{"formula": "Cu₂ZrF₈", "sg": "I422", "case": "(101) slab, 9.4 Å thick", "xc": "r²SCAN", "largest atomic spin magnetic moment [Bohr magnetons]": 0.781}
{"formula": "USbTe", "sg": "P4/nmm", "xc": "HSE06", "largest atomic spin magnetic moment [Bohr magnetons]": 2.633, "experiment": "ordered moment = 1.93 μB (tetragonal P4/nmm, single crystal, for U, magnetization)"}
{"formula": "Tl₂ReCl₆", "sg": "Fm3̄m", "xc": "HSE06", "remark": "not the ground state", "largest atomic spin magnetic moment [Bohr magnetons]": 2.100}
{"formula": "MnAgAl₂", "sg": "P4/mmm", "case": "(110) slab, 9.8 Å thick", "xc": "WC", "largest atomic spin magnetic moment [Bohr magnetons]": 3.290}
{"formula": "CuGaBr₄", "sg": "I4̄", "case": "Te-on-Br substitution, sublattice concentration 1/20", "xc": "r²SCAN", "remark": "doubtful: the result may have an error that comes from the set-up or the analysis", "largest atomic spin magnetic moment [Bohr magnetons]": 0.312}
{"formula": "NaNpCO₅", "sg": "Pmn2₁", "xc": "r²SCAN", "largest atomic spin magnetic moment [Bohr magnetons]": 1.556}
{"formula": "HfVSn₂O₈", "sg": "Immm", "xc": "r2SCAN+rVV10", "largest atomic spin magnetic moment [Bohr magnetons]": 0.885}
{"formula": "orthorhombic perovskite NaCoF₃", "xc": "r2SCAN+rVV10", "remark": "not the ground state", "largest atomic spin magnetic moment [Bohr magnetons]": 2.708, "experiment": "ordered moment = 3.4 μB (for Co, 4.2 K)"}
{"formula": "Ba₂TbSbO₆", "sg": "Fm3̄m", "case": "(110) slab, 8.9 Å thick", "xc": "HSEsol", "largest atomic spin magnetic moment [Bohr magnetons]": 5.873}
{"formula": "Gd₃SnO", "sg": "C222", "xc": "HISS", "largest atomic spin magnetic moment [Bohr magnetons]": 7.140}
{"formula": "KIrF₆", "sg": "R3̄m", "case": "(112̄0) slab, 7.6 Å thick", "xc": "LDA", "largest atomic spin magnetic moment [Bohr magnetons]": 1.169}
{"formula": "CrPO5", "sg": "Cc", "xc": "WC", "largest atomic spin magnetic moment [Bohr magnetons]": 0.960}
{"formula": "NiFe", "sg": "I4₁/amd", "case": "(001) slab, 12.4 Å thick", "xc": "r²SCAN", "largest atomic spin magnetic moment [Bohr magnetons]": 3.296}
{"formula": "SiC₂N₄", "sg": "Pn3̄m", "case": "Ge-on-N substitution, sublattice concentration 1/16", "xc": "r²SCAN", "remark": "doubtful", "largest atomic spin magnetic moment [Bohr magnetons]": 0.105}
{"formula": "CsTiTe₂", "sg": "C2/c", "case": "(001) slab, 8.8 Å thick", "xc": "r2SCAN+D3(BJ)", "largest atomic spin magnetic moment [Bohr magnetons]": 0.988}
{"formula": "CrMn2AuN", "sg": "P2", "xc": "HSE06", "largest atomic spin magnetic moment [Bohr magnetons]": 3.893}